With DFT (r2SCAN), we obtain for tetragonal Hg₂CaSr in P4/mmm (non-spin-polarized) a cell volume per atom of 29 Å^3/atom.
With DFT (r2SCAN), we obtain for paraelectric LN in R3̄c a cell volume per atom of 11 Å^3/atom. In experiments on it, the volume is 10.29 Å³/atom (diffraction).
Calculations on orthorhombic BeBaRb₂I₆ in Cmc2₁ with DFT (r2SCAN) yield a cell volume per atom of 47 Å^3/atom.
With DFT (r2SCAN), we obtain for SrMgHg2 in Fm-3m a cell volume per atom of 26 Å^3/atom.
Calculations on NaScF4 in I4/mcm with DFT (r2SCAN) yield a cell volume per atom of 12 Å^3/atom. Measurements on NaScF4 (P31) find a volume of 12.50 Å³/atom (293 K, diffraction).
With DFT (r2SCAN), we obtain for tetragonal GaMg₂Li in I4/mmm a cell volume per atom of 18 Å^3/atom. Experiment gives GaMg2Li (Fm-3m) a volume of 17.72 Å³/atom (diffraction).
Calculations on orthorhombic Li₂KP in Pmmn with DFT (r2SCAN) yield a cell volume per atom of 22 Å^3/atom.
Calculations on cubic TcRe₃ in Pm3̄m with DFT (r2SCAN) yield a cell volume per atom of 15 Å^3/atom.
With optB86b-vdW, we obtain for monoclinic InPbTl₂Cl₅ in C2 a cell volume per atom of 30 Å^3/atom.
With r2SCAN+rVV10, we obtain for tetragonal In₄CdI₂Br₄ in P4/mnc a cell volume per atom of 32 Å^3/atom.
Calculations on LiBaP in P63/mmc with DFT (r2SCAN) yield a cell volume per atom of 26 Å^3/atom.
Calculations on orthorhombic Pt₆TaHf in Pmm2 with DFT (PBE) yield a cell volume per atom of 16 Å^3/atom.
Calculations on tetragonal NbNa₃S₄ in I4̄2m with DFT (r2SCAN) yield a cell volume per atom of 28 Å^3/atom.
With DFT (PBEsol), we obtain for tetragonal AlZnIr₂ in P4/mmm a cell volume per atom of 13 Å^3/atom.
With DFT (r2SCAN), we obtain for trigonal GaCdLiF₆ in P3̄1c a cell volume per atom of 12 Å^3/atom.
With DFT (PBEsol), we obtain for cubic BeLiSb in F4̄3m a cell volume per atom of 17 Å^3/atom. Experiment gives BeLiSb (P63mc) a volume of 16.78 Å³/atom (diffraction).
With rev-vdW-DF2, we obtain for trigonal RhMgKF₆ in P312 a cell volume per atom of 16 Å^3/atom.
With DFT (PBEsol), we obtain for tetragonal Be₄Sc₃Si₂B₂ in I4/mmm a cell volume per atom of 12 Å^3/atom.
Calculations on tetragonal AlTcGe in P4/nmm with DFT (r2SCAN) yield a cell volume per atom of 14 Å^3/atom.
With DFT (r2SCAN), we obtain for trigonal Zr₂ScSe₃ in P3̄m1 a cell volume per atom of 20 Å^3/atom.
Calculations on monoclinic Al₂Li₂Te₃Se in C2 with r2SCAN+rVV10 yield a cell volume per atom of 28 Å^3/atom.
With HSE06+D3, we obtain for hexagonal MoSe₂ (molybdenum diselenide) in P6̄m2 a cell volume per atom of 21 Å^3/atom.
Calculations on tetragonal MgNa₂CsP in P4/nmm with r2SCAN+rVV10 yield a cell volume per atom of 35 Å^3/atom.
With r2SCAN+rVV10, we obtain for trigonal Cs₂ZrI₆ (cesium zirconium iodide) in P3̄m1 a cell volume per atom of 43 Å^3/atom.
Calculations on triclinic AlBr₂O₆Cl in P1 with DFT (r2SCAN) yield a cell volume per atom of 18 Å^3/atom.
With DFT (r2SCAN), we obtain for tetragonal WLi₄O₅ in I4 a cell volume per atom of 9 Å^3/atom.
With DFT (r2SCAN), we obtain for monoclinic Zn₂H₄C(CO₃)₂ in Cm a cell volume per atom of 10 Å^3/atom.
With DFT (r2SCAN), we obtain for hexagonal GaInS₂ in P6₃mc a cell volume per atom of 25 Å^3/atom.
Calculations on cubic AgSe₂ in Pa3̄ with DFT (r2SCAN) yield a cell volume per atom of 23 Å^3/atom.
With DFT (r2SCAN), we obtain for rhombohedral Na₂Si₂O₅ (sodium disilicate) in R32 a cell volume per atom of 14 Å^3/atom. In the lab, Na2Si2O5 (P21/c) shows a volume of 13.64 Å³/atom (diffraction).
With DFT (r2SCAN), we obtain for cubic Tl₃NaCl₄ in Pm3̄m a cell volume per atom of 32 Å^3/atom.
Calculations on cubic Be₂RuNi in Fm3̄m with DFT (r2SCAN) yield a cell volume per atom of 10 Å^3/atom.